Simulation summary

crystal; space group; measured; theory; result
pyrite-type NiSe2; Pa-3; volume 17.67 Å³/atom (diffraction); r2SCAN+rVV10; cell volume per atom 17.9 A^3/atom
delafossite AgInO2; R-3m; smallest direct gap 3.0 eV (3-layer polytype, powder, diffuse reflectance); LAK; theoretical direct gap Eg^dir 1.61 eV
Pd2Al; Pnma, No. 62; -; revTPSS; "length of lattice vector a 5.381 Å; lattice constant b 4.058 Å; lattice parameter c 7.780 Å"
BaV2O6·H2O; P212121, No. 19; -; DFT (r2SCAN); "isotropic shear modulus 17.6 GPa; isotropic modulus of elasticity E 45.0 GPa; ν_iso 0.277; C11 62.2 GPa; C12 30.4 GPa; C13 23.9 GPa"